DFT results

When Ag4CuBr5 in R3m is calculated with DFT-r2SCAN, the volume per atom is 28.5 Å³ per atom.
We ran DFT-r2SCAN on a (212) slab of TiAuGa2 in P4/mmm and found that its surface energy γ is 1.35 J m-2.
When Mg4Pt2GaGe in P-6m2 is calculated with isotropic Eliashberg theory in r²SCAN, the r2SCAN-based critical temperature within the isotropic Migdal–Eliashberg formalism is 0.0 K.
We ran G₀W₀@r²SCAN (with r²SCAN's spin-orbit coupling added) on BaCa2(AsO4)2 in R-3 and found that its computed lowest direct G₀W₀ quasiparticle gap including SOC is 7.24 eV and its computed difference between the direct and fundamental band gaps (G0W0+SOC) is 0.16 eV.
We ran DFT-r2SCAN on LiSnP in R-3m and found that its phonon MFP at 50% of cumulative κL at 300 K from the Boltzmann transport equation with r2SCAN is 23.9 nm and its four-phonon contribution to the total scattering rate of heat-carrying phonons at 300 K (BTE, r2SCAN) is 8.5 %.
We ran DFT-HSE06 on Mg2GaAsN4 in Pmn21 and found that its computed direct gap Eg^dir is 3.56 eV.
We ran r²SCANh on gallium monoxide (GaO) in Imm2 and found that its magnetic moment per atom is 0.00 μ_B/atom.
We ran DFT-r2SCAN on H-phase Ti2AlN and found that its intrinsic resistivity at 300 K is 17.9 μΩ·cm. Experiment gives it a resistivity of 39 μΩ cm (295 K).